PBEsol gives ordered CoNiGe0.5Si0.5 [#99] an atomic volume of 11.3 Å3/atom. r2SCAN gives Au6Nb2Ta [#166] (pressure: 2 GPa) an atomic volume of 17.0 Å3/atom. PET-OMAD-S (machine-learned potential) gives lithium aluminum ditelluride [#156] an atomic volume of 26.0 Å3/atom. PET-OMAD-S (machine-learned potential) gives NSiTi2 [#166] an atomic volume of 12.1 Å3/atom. MS-PBEl predicts that L21 GaNi2Zr has an atomic volume of 14.0 Å3/atom. Measurements on it find a volume of 14.21 Å³/atom (diffraction). PBEsol predicts that LaPRh2Si2 [#139] has an atomic volume of 18.8 Å3/atom. MS-PBEl predicts that AuBr2Cl2K2 [#65] has an atomic volume of 35.2 Å3/atom. rVV10 gives indium selenide iodide [#12] (remark: doubtful: it relaxed to a cell whose proportions differ from the given one's by over 8%) an atomic volume of 34.9 Å3/atom. Experiment gives InSeI (I41/a) a volume of 36.45 Å³/atom (diffraction).